Simulation summary

Crystal  Space group  Case  experimental value  Theory  Theoretical band gap [eV]
MgGeN2 (magnesium germanium nitride)  R-3m  -2% (10-10) biaxial strain  MgGeN2 (Pna21): band gap 4.28 eV (film, optical transmittance)  WC  2.46
intermetallic LiZr3  Pmmn  -  -  WC  0.00